Calculated properties

| crystal | symmetry | theory | calculated band gap [eV] | expt. |
|---|---|---|---|---|
| MgCa4Te3Se2 | Immm, No. 71 | G0W0 with spin-orbit coupling | 3.1 | - |
| ReW2Ba2TlO12 | C2/c, No. 15 | HSE | 3.8 | - |
| Ti3AlH | Pm-3m | r²SCAN | 0.0 | - |
| Nb5Hf2AlSc3MnO24 | P-1, No. 2 | HSE | 3.4 | - |
| Hf6C5O | C2/m | r²SCAN | 0.0 | - |
| BaSiN2 | Cmce, No. 64 | HSE | 4.1 | band gap = 4.1 eV (powder, diffuse reflectance) |
| Ag12Ti5SnS18 | C2221 | HSE | 1.1 | - |
| Si12O23 | C2, No. 5 | HSE | 5.7 | - |